DFT results

Crystal  Space group  System  Theory  Calculated bandgap energy [eV]  lab value
PbZn4SeTe4  I4/mmm  -  SCAN  0.00  -
Cu5Mn  Cmmm, No. 65  -  HSE06  0.00  -
Al2GaN3  I-4m2, No. 119  +1.6% uniaxial strain along [100]  HSE06  4.48  Al2GaN3 (alloy, P63mc): band gap = 4.87 eV (film, optical transmittance and reflectance)
CsFrAt2  P4/mmm, No. 123  +1.6% biaxial strain in the (001) plane  r²SCAN+rVV10+SOC  2.50  -